crystal & space group & system & method & remark & ΔHf [eV/atom] & lab value \\
\hline
cuprite-type silver oxide & - & - & DFT (LDA) & - & -0.13 & formation enthalpy -31.05 kJ/mol (298.15 K) \\
Ta2ScLaO8 & Cm & - & r2SCAN+D3(BJ)-ATM & doubtful: it includes the strain energy of another functional's geometry & -3.43 & - \\
tungsten diselenide & - & atomically thin sheet & DFT (LDA) & doubtful: it includes the strain energy of another functional's geometry & -0.54 & - \\
IrRe3 & I4/mmm & - & SCAN & doubtful: it includes the strain energy of another functional's geometry & -0.12 & - \\
Al4LaBa & P6/mmm & - & PET-OMAD-S (machine-learned potential) & - & -0.27 & - \\
Au3Mg & P63/mmc & - & rev-vdW-DF2 & doubtful: it includes the strain energy of another functional's geometry & -0.41 & - \\
ordered ZrTaSi1.5Ge0.5 & Pm & - & PET-MAD-S 1.6 (machine-learned potential) & - & -0.40 & - \\
epsilon-dititanium nitride & - & - & SevenNet-l3i5 (machine-learned potential) & - & -1.38 & formation enthalpy -397.4 kJ/mol (handbook value quoted as experimental) \\